DFT results

formula, space group, system, theory, remark, result, expt.
IrMoTaTi, F-43m, -, DFT-LDA, -, atomic volume 15 Å3/atom, -
Y3NiIn2Al3, P-62m, -, DFT (PBEsol), -, E_form -0.6 eV/atom, -
BeAg2TiS4, I-42m, -, r²SCAN+D3(BJ), -, "lowest ω_opt(Γ) (< 0 if imaginary) 47.22 cm⁻¹; orientationally averaged electronic relative permittivity ε_r,∞ 7.655; long-wavelength refractive index n_∞ averaged over polarisation directions 2.767", -
Al2B2PAs3, Cm, -, r2SCAN meta-GGA, -, lattice parameter a 13.37 Å; b lattice parameter 3.630 Å; unit-cell edge length c 6.432 Å; ρ_calc 3.927 g/cm³; mean nearest-neighbor separation 2.164 Å; lattice parameter β (conventional cell) 116.2 °, -
Al4V4Nb3Ta, Pmm2, -, vdW-DF3-opt1, -, atomic volume 15 Å3/atom, -
TaIr2Cu, Immm, -, HSE06 hybrid DFT, -, density of states within about 0.4 eV of the Fermi energy 0.339 states/eV per atom, -
Al2Ga2Ba2Se3S5, P1, -, DFT (PBEsol), -, m_h* (harmonic average over directions) 0.669 mₑ; Hill shear modulus 17.86 GPa; E_Hill 45.35 GPa; highest zone-center phonon frequency of the computed cell 458.0 cm⁻¹; ΔH_mix relative to BaGaAlS4 (P4/nbm) and BaGaAlSe4 (P4/nbm) 5.263 meV atom⁻¹; Poisson's ratio (Hill) 0.270, -
InN, -, -, vdW-DF2, -, lowest ω_opt(Γ) (< 0 if imaginary) 82.77 cm⁻¹, -
CdNa2F6, Fm-3m, -, DFT-LDA, without LO-TO splitting, highest optical phonon frequency at Γ 524 cm⁻¹, -
Cd4ZnSeTe4, I-4m2, -, DFT-LDA, -, E_form -0.3 eV/atom, -
Cu5Cr, Cmmm, fixed CrRh5 cell, DFT (PBEsol), -, lowest ω_opt(Γ) (< 0 if imaginary) 124.4 cm⁻¹, -
SO2Cl2, Fdd2, at a pressure of 2 GPa, r²SCAN+D3(BJ), -, lowest ω_opt(Γ) (< 0 if imaginary) -48.23 cm⁻¹, -
InAgSe2O8, C2/m, -, DFT (PBEsol), -, Hill shear modulus 18.85 GPa; E_Hill 48.29 GPa; Poisson's ratio (Hill) 0.281; longitudinal acoustic velocity (polycrystalline average) 3.601 km s⁻¹; transverse elastic wave velocity in the polycrystal 1.986 km s⁻¹, -
VLiSe3, Cm, -, PBEsol+U, -, theoretical bandgap 0.9 eV, -
BiLiRb2, Cmcm, "ε_biax = +2% in the (001) plane, all other strains zero", vdW-DF-C09, -, energy relative to the unstrained structure 3.355 meV atom⁻¹; average in-plane stress (tensile positive) 0.642 GPa, -
Cu2WNbTa2, Cmmm, -, HSE06 hybrid DFT, -, E_form 0.1 eV/atom, -
LaCN2F, Cmcm, -, vdW-DF-C09, -, atomic volume 13 Å3/atom, -
Ge8S3Se4Te, R3m, -, r2SCAN meta-GGA, without LO-TO splitting, highest optical phonon frequency at Γ 269 cm⁻¹, -
B4As3P, P-43m, -, MS1, -, electron effective mass 0.31 mₑ, -
D019 InTi3, -, -, mBEEF, -, density of states within about 0.2 eV of the Fermi energy 0.906 states/eV per atom, -
PbY3C, Pm-3m, -, PET-OMAD-S (machine-learned potential), -, longitudinal acoustic velocity (polycrystalline average) 4.813 km s⁻¹; transverse elastic wave velocity in the polycrystal 2.996 km s⁻¹; θ_D from the mean sound velocity 346.1 K, -
Rh3Mg2In, P4/mmm, -, PET-OMat-S (machine-learned potential), without LO-TO splitting, highest optical phonon frequency at Γ 309 cm⁻¹, -
OsCsF6, R-3m, -, r2SCAN meta-GGA, -, E_form -2.4 eV/atom, -
Mg4ZnAl, I422, -, SCAN, -, density of states within about 0.2 eV of the Fermi energy 0.381 states/eV per atom, -
SnAlAg, F-43m, -, DFT-LDA, -, lowest ω_opt(Γ) (< 0 if imaginary) 152.0 cm⁻¹, -
VHf2N3, Immm, -, HSE06 hybrid DFT, -, atomic volume 11 Å3/atom, -
V2NSb, P63/mmc, -, HISS+SOC, -, theoretical bandgap 0.0 eV, -
SrSnN2O8, C2/m, -, QSGW, -, theoretical lowest direct band-gap energy E_dir 6.587 eV, -
Bi2Au3KRb2, R-3m, -, DFT (PBEsol), -, E_form -0.3 eV/atom, -
AgY5, P4/mmm, -, SevenNet-0 (machine-learned potential), -, lowest ω_opt(Γ) (< 0 if imaginary) 33.27 cm⁻¹, -
CdMg3Te4, P-43m, "-1.5% strain along the [111] axis, no transverse cell relaxation", HSE06 hybrid DFT, -, theoretical lowest direct band-gap energy E_dir 2.686 eV; energy relative to the unstrained structure 1.625 meV atom⁻¹; uniaxial stress (tension positive) -0.964 GPa, "CdMg3Te4 (alloy, F-43m): band gap 2.8 eV (film)"
InTlCl3, R3, -, SevenNet-0 (machine-learned potential), -, K_0 20 GPa, -